Calculated properties

When Cs2MnVF6 [P-6m2] is calculated with r2SCAN+U, the largest site-resolved magnetic moment is 4.26 μ_B, the saturation magnetisation μ_0M_s is 0.00 T and the energy of the lowest non-ferromagnetic order relative to the ferromagnetic state is -23 meV per magnetic atom.

When TlCrO$_{3}$ [Pnma] is calculated with r2SCAN, the largest site-resolved magnetic moment is 2.37 μ_B, the saturation magnetisation μ_0M_s is 0.00 T and the energy of the lowest non-ferromagnetic order relative to the ferromagnetic state is -30 meV per magnetic atom. In the lab, TlCrO3 (Pnma) shows an ordered moment of 2.46 μB (for Cr, 1.5 K, neutron powder diffraction).

When Ca$_{4}$Mn$_{2}$As$_{2}$Te$_{3}$ [P$\bar{3}$m1] is calculated with r2SCAN, the largest site-resolved magnetic moment is 4.12 μ_B, the saturation magnetisation μ_0M_s is 0.00 T and the energy of the lowest non-ferromagnetic order relative to the ferromagnetic state is -268 meV per magnetic atom.

We ran r2SCAN on ZnFe$_{4}$N$_{5}$ [I$\bar{4}$] and found that its largest site-resolved magnetic moment is 2.93 μ_B, its saturation magnetisation μ_0M_s is 0.00 T, its absolute DOS spin polarization at E$_{F}$ is 0.0 % and its energy of the lowest non-ferromagnetic order relative to the ferromagnetic state is -292 meV per magnetic atom.

We ran r2SCAN on Cu$_{2}$FeGeS$_{4}$ [I$\bar{4}$2m] and found that its largest site-resolved magnetic moment is 3.21 μ_B, its saturation magnetisation μ_0M_s is 0.00 T and its energy of the lowest non-ferromagnetic order relative to the ferromagnetic state is -14 meV per magnetic atom. Measurements on Cu2FeGeS4 (I-42m) find an ordered moment of 3.5 μB (for Fe, give or take 0.3, at 4.2 K, by neutron diffraction, on a powder).

We ran r2SCAN on TmMn6Al6 [Imm2] (remark: 4f moments left out) and found that its largest site-resolved magnetic moment is 3.09 μ_B, its saturation magnetisation μ_0M_s is 0.00 T, its absolute DOS spin polarization at E$_{F}$ is 0.0 % and its energy of the lowest non-ferromagnetic order relative to the ferromagnetic state is -159 meV per magnetic atom.

We ran r2SCAN+U on manganese orthogermanate [Fddd] and found that its largest site-resolved magnetic moment is 4.15 μ_B, its saturation magnetisation μ_0M_s is 0.00 T and its energy of the lowest non-ferromagnetic order relative to the ferromagnetic state is -32 meV per magnetic atom.

When RbFe$_{2}$OCl$_{5}$ [P$\bar{1}$] is calculated with r2SCAN+U, the largest site-resolved magnetic moment is 3.76 μ_B, the saturation magnetisation μ_0M_s is 0.00 T and the energy of the lowest non-ferromagnetic order relative to the ferromagnetic state is -131 meV per magnetic atom.

We ran r2SCAN on Hf$_{2}$Ni$_{2}$Sn [P3m1] and found that its largest site-resolved magnetic moment is 0.44 μ_B, its saturation magnetisation μ_0M_s is 0.00 T, its absolute DOS spin polarization at E$_{F}$ is 0.0 % and its energy of the lowest non-ferromagnetic order relative to the ferromagnetic state is -4.8 meV per magnetic atom.

When GdMg2 [P6/mmm] is calculated with PBE, the largest site-resolved magnetic moment is 7.16 μ_B, the saturation magnetisation μ_0M_s is 0.00 T, the absolute DOS spin polarization at E$_{F}$ is 0.0 % and the energy of the lowest non-ferromagnetic order relative to the ferromagnetic state is -20 meV per magnetic atom.

When PdCl2 [P-3m1] is calculated with r2SCAN+rVV10, the largest site-resolved magnetic moment is 1.23 μ_B, the saturation magnetisation μ_0M_s is 0.00 T and the energy of the lowest non-ferromagnetic order relative to the ferromagnetic state is -13 meV per magnetic atom.

When D019 WCo$_{3}$ is calculated with r2SCAN, the largest site-resolved magnetic moment is 1.13 μ_B, the saturation magnetisation μ_0M_s is 0.00 T, the absolute DOS spin polarization at E$_{F}$ is 0.0 % and the energy of the lowest non-ferromagnetic order relative to the ferromagnetic state is -24 meV per magnetic atom.